DFT results

We ran HSE06 hybrid DFT on BaNb$_{2}$O$_{6}$ in Pbam, orthorhombic and found that its theoretical least direct gap is 4.62 eV and its theoretical band gap with spin-orbit coupling is 4.09 eV. When BaNb2O6 (C2221) is measured, the band gap is 3.77 eV (powder, diffuse reflectance) and the band gap is 3.84 eV (powder, diffuse reflectance).
When BaSrTiSnO6 in F-43m is calculated with PBE0, the theoretical least direct gap is 5.61 eV, the theoretical band gap with spin-orbit coupling is 5.55 eV, the density is 6.27 g/cm³ and the energy above competing phases is 19 meV/atom.
When Li$_{3}$Cu$_{2}$Zn$_{4}$ in P-3m1, trigonal is calculated with r2SCAN meta-GGA, the shear modulus is 36 GPa and the Young's modulus is 94 GPa.
We ran r2SCAN meta-GGA on the PbGe$_{5}$O$_{12}$(10-12) surface in P-31m, trigonal and found that its surface energy is 1.08 J/m².
We ran HSE06 hybrid DFT on Ag$_{2}$CuAsS$_{4}$ in I-42m, tetragonal and found that its theoretical band gap is 1.29 eV.
When Al$_{2}$SiO$_{5}$ in I4$_{1}$/amd, tetragonal (temperature: 300) is calculated with r2SCAN meta-GGA, the lattice thermal conductivity along c at 300 K by the Boltzmann equation in r2SCAN is 9.36 W/(m K). In the lab, Al2SiO5 (sillimanite, Pnma) shows a thermal conductivity of 9.1 W/(m K) (293 K).
We ran linear response in r2SCAN on MoTc$_{4}$Si$_{3}$ in I4/mcm, tetragonal (spin-orbit: if heavy) and found that its electron-phonon coupling λ is 1.41.
We ran r2SCAN meta-GGA on AgHg$_{2}$PO$_{4}$ in Pbam, orthorhombic and found that its density is 8.02 g/cm³, its energy above competing phases is -28 meV/atom and its cohesive energy is 3.63 eV/atom.
We ran r2SCAN meta-GGA on the (116) surface of AlSF in I-4m2 and found that its surface energy is 0.64 J/m².
We ran r2SCAN meta-GGA on Sc$_{5}$O$_{7}$ in C2/m, monoclinic and found that its contrast of the reflectance between polarisations at 633 nm is 1 points, its mean ε2 of the transitions between bands from 800 to 2500 nm is 4.3, its mean absorption of a small sphere in water from 700 to 1350 nm is 19.5 μm² per μm³ and its mean absorption of a small sphere in water from 400 to 700 nm is 5.2 μm² per μm³.
We ran r2SCAN meta-GGA on Y$_{4}$As$_{3}$ in R-3m, rhombohedral and found that its product of λ and the phonons' mean square energy in r2SCAN is 53 meV² and its logarithmic mean energy of the phonons that couple in r2SCAN is 12.1 meV.
When HgTaO$_{3}$ in P-4n2, tetragonal is calculated with r2SCAN meta-GGA, the lattice thermal conductivity in its best direction at 300 K by the Boltzmann equation in r2SCAN is 2.11 W/(m K).
We ran r2SCAN meta-GGA on YZrPd$_{6}$ in P4/mmm, tetragonal and found that its shear modulus is 75 GPa and its Young's modulus is 194 GPa.
We ran r2SCAN meta-GGA on CsInO$_{2}$ in Pnma, orthorhombic and found that its theoretical band gap is 2.24 eV.
When ZnMoN$_{2}$ in P6$_{3}$mc, hexagonal is calculated with r2SCANh, the theoretical band gap is 0.56 eV.
We ran HSE06 hybrid DFT on ZnSeO$_{4}$ in I-4, tetragonal and found that its theoretical band gap is 5.31 eV.
We ran r2SCAN+rVV10 on SnGe$_{2}$I$_{6}$ in R-3, rhombohedral and found that its net moment is 0.00 μB per atom.
When Pb$_{4}$Lu$_{2}$O$_{7}$ in P2$_{1}$, monoclinic is calculated with an independent-particle absorption spectrum (r2SCAN, shifted to HSE06's gap), the theoretical height of the onset of absorption above the band gap is 0.06 eV, the birefringence at 589 nm is 0.040 and the refractive index at 589 nm is 2.34.
We ran r2SCAN+U on MnPdPt$_{2}$O$_{6}$ in Cccm, orthorhombic and found that its bulk modulus is 191 GPa.
When KTl$_{3}$Te$_{2}$SeS in P2$_{1}$, monoclinic (temperature: 300, bands: hse06, carriers: electrons, doping: 19) is calculated with strained cells' stresses (r2SCAN+rVV10), the longitudinal modulus, as AMSET was given it is 44 GPa.
When BaMgSnBi in I4/mmm is calculated with r2SCAN+rVV10, the shear modulus is 22 GPa and the Young's modulus is 55 GPa.
When NaAu$_{3}$Ga$_{4}$S$_{8}$ in Pbam, orthorhombic is calculated with the Wannier-Mott model (on r2SCAN's masses and permittivity) (remark: by the Wannier-Mott model), the theoretical binding energy of the exciton that the optical gap counts is 0.15 eV.
We ran r2SCAN+rVV10 on the Ag$_{4}$Cl(010) surface in Cmcm, orthorhombic and found that its work function is 5.94 eV.
When Li$_{2}$ZnAl$_{2}$(CN$_{2}$)$_{5}$ in C222$_{1}$, orthorhombic is calculated with B3LYP, the theoretical band gap is 4.08 eV.
We ran r2SCAN+rVV10 on MgMoSeO6 in P21212 and found that its energy of formation is -1.91 eV per atom.
When Zn$_{3}$Ga$_{2}$Te$_{4}$ in Pmm2, orthorhombic is calculated with HSE06 hybrid DFT, the theoretical band gap is 0.60 eV.
We ran r2SCAN meta-GGA on the Hg$_{2}$WO$_{4}$(31-1) surface in C2/c, monoclinic and found that its surface energy is 0.30 J/m².
When GeRe$_{2}$O$_{6}$ in P-31m, trigonal is calculated with HSE06 hybrid DFT, the theoretical least direct gap is 1.08 eV.
When W$_{2}$Re$_{4}$Ir in Cmcm, orthorhombic is calculated with r2SCAN meta-GGA, the volume is 15.0 Å³ per atom.
We ran r2SCAN meta-GGA on Ga$_{2}$Al$_{3}$SeI$_{8}$Br in P1, triclinic and found that its bulk modulus is 5 GPa.
When X1-La$_{2}$SiO$_{5}$ is calculated with DFT (PBEsol), the volume is 14.4 Å³ per atom.
When Ba$_{8}$Au$_{4}$AsP$_{3}$ in Pm-3m, cubic is calculated with r2SCAN+rVV10, the theoretical band gap is 0.83 eV.